As measured, RbGeI3 (Pm-3m) has a volume of 43.07 Å³/atom (diffraction). We ran DFT (PBEsol) on rhombohedral perovskite rubidium germanium triiodide and found that its volume per atom is 39.3 Å³/atom.